DFT results

Calculations on Sr24Hf6O35Se (space group P1) with r²SCAN yield a bulk elastic modulus of 90 GPa. Calculations on Bi3O4Cl (space group C2/c) with r²SCAN yield a bulk elastic modulus of 40 GPa. With r²SCAN, we obtain for Ti15SbS32 (space group R-3m) a bulk elastic modulus of 52 GPa. With r²SCAN+rVV10, we obtain for LiB6C (space group Amm2) a bulk elastic modulus of 204 GPa. Calculations on Zn4Ta2O9 (space group P-3c1) with r²SCAN yield a bulk elastic modulus of 178 GPa. With r²SCAN, we obtain for Fe2VSe3 (space group P21/m) a bulk elastic modulus of 22 GPa. With r²SCAN+rVV10, we obtain for Sc3AsS2 (space group Immm) a bulk elastic modulus of 103 GPa. With r²SCAN, we obtain for bilayer Ruddlesden–Popper La-327 (space group Cmcm) a bulk elastic modulus of 155 GPa. In experiments on La3Ni2O7 (Cmcm), the bulk modulus is 143.6 GPa (bilayer Ruddlesden-Popper (2222), single crystal, high-pressure single-crystal XRD).